DFT results

Crystal; Space group; Case; Theory; Remark; Result; observed
Sc2InN3; P-3m1; -; GGA-PBE; -; volume 12.0 Å3/atom; -
HfC; Fm-3m; on the lattice of HfN; GGA-PBE; -; "Poisson's ratio (Voigt–Reuss–Hill average) 0.225; aggregate compressional wave velocity VP 6.686 km s⁻¹; speed of sound (shear waves, polycrystal) 3.984 km s⁻¹; Debye temperature (elastic) 579.1 K"; "unstrained HfC (Fm-3m): Poisson's ratio = 0.18 (298 K); unstrained HfC (NaCl type, Fm-3m): Debye temperature = 549 K (calorimetric)"
Mn₂Ga₂Ca₄O₁₁; P4/mmm, #123; -; r²SCAN; not the ground state; net spin moment 0.32 μB per atom; -
K3Sb; P63/mmc; +2% biaxial strain in the (0001) plane; LDA; -; volume 40.9 Å3/atom; unstrained K3Sb (P63/mmc): volume = 42.02 Å³/atom (diffraction)
Sb₂FeGaO₆; R3, #146; -3% equibiaxial strain in (0001); GGA-PBEsol; doubtful; calculated energy band gap 0.69 eV; -
B₂AsN; P4̄m2, #115; -; HSE03; -; calculated energy band gap 0.41 eV; -
GeSSe; C2, #5; C2 ordered phase; HSE06; doubtful: it includes the strain energy of another functional's geometry; total energy with respect to the I212121-ordered phase 0.531 meV atom⁻¹; -
CuO; Cmce; -1.2% biaxial strain in the (001) plane; r2SCAN+rVV10; -; volume 9.8 Å3/atom; unstrained CuO (C2/c): volume = 9.85 Å³/atom (diffraction)